First-principles data

MnAl (Pm-3m) (+1% biaxial strain in the (111) plane) was studied in r²SCAN, where its volume equals 14.3 Å³ per atom. Within PET-OMAD-S+D3(BJ) (machine-learned potential), InBrCl2 (P1) is found to have a volume of 26.5 Å³ per atom. Within r²SCAN, V2MoIr (Fm-3m) is found to have a volume of 13.9 Å³ per atom. Within GGA-PBEsol, Sr2SiGeO6 (Fm-3m) is found to have a volume of 10.3 Å³ per atom. Within GGA-PBEsol, AlN (Fm-3m) (-1.2% biaxial strain in the (001) plane) is found to have a volume of 8.1 Å³ per atom. Measurements on unstrained AlN (P63mc) find a volume of 10.43 Å³/atom (diffraction). Within MACE-MPA-0 (machine-learned potential), Ti2Cd (P63/mmc) is found to have a volume of 18.4 Å³ per atom. Experimentally, Ti2Cd (I4/mmm) has a volume of 18.36 Å³/atom (diffraction). Within TPSSh, CsAgTe (P4/nmm) is found to have a volume of 36.3 Å³ per atom. ordered PbSi0.5Ge1.5 (Cm) (at 4 GPa) was studied in r²SCAN+SOC, where its volume equals 25.9 Å³ per atom. Within r²SCAN+rVV10, SrAl2Ga2S7 (P-1) is found to have a volume of 24.1 Å³ per atom. Within GGA-PBEsol, TaMoAs2 (Imm2) (+2% biaxial strain in the (100) plane) is found to have a volume of 16.8 Å³ per atom. MgHgZn2Se4 (P-4m2) (-1.5% biaxial strain in the (001) plane) was studied in r²SCAN+SOC, where its volume equals 24.9 Å³ per atom. Within PET-OMAD-S (machine-learned potential), GaGe (Cmc2_1) is found to have a volume of 21.1 Å³ per atom.